r²SCAN+rVV10 gives rhombohedral W2CoNiSi2 [R-3m] a volume of 14.4 Å³/atom. DFT (LDA) predicts that trigonal AuNi2InSb [P3m1] has a volume of 16.2 Å³/atom. MACE-MPA-0 (machine-learned potential) predicts that trigonal LaScAl2O6 [P-3m1] has a volume of 12.0 Å³/atom. DFT (LDA) gives carbon dioxide phase III a volume of 12.4 Å³/atom. In the lab, CO2 (Pa-3) shows a volume of 14.82 Å³/atom (150 K, diffraction). r²SCAN+D3(BJ) gives triclinic C24H15F6O8SbS8 [P-1] a volume of 11.6 Å³/atom. PET-OMat-S (machine-learned potential) gives cubic Tm3PbB [Pm-3m] a volume of 24.4 Å³/atom. DFT-r2SCAN gives tetragonal Ta5Mn4Ni [P4/mmm] (4 GPa) a volume of 14.0 Å³/atom. DFT-PBEsol predicts that BaCu4Se3 [Cmcm] (+3% biaxial strain in the (100) plane) has a volume of 20.1 Å³/atom. DFT-r2SCAN predicts that hexagonal Pd3Al [P63/mmc] has a volume of 14.5 Å³/atom. DFT-HSE06 gives cubic VMo3 [Fm-3m] (5 GPa) a volume of 14.5 Å³/atom. DFT-PBEsol gives SbRhF6 [R-3] a volume of 15.0 Å³/atom. DFT-PBEsol predicts that Ga6P2AsSb3 [P3m1] (-1% biaxial strain in the (0001) plane) has a volume of 24.3 Å³/atom.